Simulation summary

formula; symmetry; system; method; remark; result; observed
ordered In0.5Ga0.5P; No. 38; -; GFN1-xTB (tight binding); -; cell volume per atom 24.1 Å³ per atom; -
ordered Sn0.5GeSi1.5N4; No. 6; -; PBE; -; me* 0.37 m_0; -
MgNiC; No. 180; -; PBE; -; "unit-cell edge length a 4.918 Å; c-axis lattice parameter 9.376 Å"; -
HfZr2TiSi4; Pmm2; at 6 GPa; r2SCAN; -; cell volume per atom 16.4 Å³ per atom; -
ordered Hf0.625Zr0.375N; No. 8; -3% axial strain in the [010] direction; PBEsol; -; "unit-cell edge length a 10.71 Å; lattice parameter b 3.097 Å; c-axis lattice parameter 11.14 Å; mass density 11.68 g/cc; mean nearest-neighbor separation 2.228 Å; distance from zirconium to the closest atom in its first coordination shell 2.253 Å"; -
ordered Ge0.5Si2Sn0.5C2; No. 44; +1% isotropic strain within the (001) plane; PBE; -; "unit-cell edge length a 3.159 Å; lattice parameter b 18.19 Å; c-axis lattice parameter 4.616 Å; mass density 4.402 g/cc; mean nearest-neighbor separation 2.000 Å; distance from silicon to the closest atom in its first coordination shell 1.883 Å"; -
ordered ScIn0.5Ga0.5O3; No. 187; -; PBE; -; calculated band-gap energy 2.49 eV; -
ordered GaSe0.75S0.25; No. 156; -3% isotropic strain within the (0001) plane; r2SCAN+D3(BJ); -; "hole eff. mass (directional harmonic avg.) 0.410 m_0; E_strain 19.35 meV atom⁻¹; half-trace of the in-plane stress tensor (compression negative) -4.494 GPa"; -
InSb-I; -; +3% isotropic strain within the (001) plane; r2SCAN; doubtful: differences from other cells or methods may come from unequal k-meshes, smearings or other settings; lowest zone-centre optic mode frequency (negative when imaginary) 166.5 1/cm; -
beta-NaHSO4; -; -; HSE06@PBE; -; calculated minimum direct band gap 7.798 eV; -
face-centered cubic Pt; -; -; CHGNet 0.3.0 (machine-learned potential); -; cell volume per atom 15.7 Å³ per atom; volume 15.09 Å³/atom (diffraction)
SnSi3; P-4m2; on the lattice of GeSi3; PBEsol; without LO-TO splitting; highest-frequency Γ mode without LO–TO splitting 533 1/cm; -
Mg2SbS2; P63/mmc; -; r2SCAN+D4; -; E_f -0.68 eV atom⁻¹; -
Li2HfO3; No. 12; +2% isotropic strain within the (001) plane; PBE; -; cell volume per atom 11.3 Å³ per atom; -
Pb3S2Se; No. 10; -; PET-OMat-S (machine-learned potential); without LO-TO splitting; highest-frequency Γ mode without LO–TO splitting 204 1/cm; -
Hf2S; No. 194; under an applied pressure of 4 GPa; LDA; doubtful: the average over energy may be far from the value at the Fermi level itself, and can even change the other way; electronic density of states near the Fermi level (within about 0.2 eV) 0.413 states/eV per atom; -
BaIn2Si2; No. 99; -; PBE; doubtful; electronic density of states near the Fermi level (within about 0.2 eV) 0.167 states/eV per atom; -
Pb2SbNbTe6; P-3m1; -; vdW-DF-cx; doubtful: it includes the strain energy of another functional's geometry; E_f 0.04 eV atom⁻¹; -
CoIr3Si4; No. 6; -; optB88-vdW; -; electronic density of states near the Fermi level (within about 0.2 eV) 0.384 states/eV per atom; -
SrGa2; No. 191; -; PBEsol; -; E_f -0.50 eV atom⁻¹; -
InBP2; No. 160; -1.2% isotropic strain within the (0001) plane; PBE+D4; -; electronic density of states near the Fermi level (within about 0.2 eV) 0.094 states/eV per atom; -
Na2Mn2O3; No. 96; -; r2SCAN; -; maximum local spin moment 4.360 Bohr magnetons; -
PbSi5N8; No. 166; -; MACE-MPA-0 (machine-learned potential); -; cell volume per atom 9.6 Å³ per atom; -
GeSe; -; two-dimensional structure, -1.5% in-plane biaxial strain; PET-OMAD-S (machine-learned potential); -; "E_strain 3.917 meV atom⁻¹; mean normal membrane stress (tension positive) -1.087 N/m"; -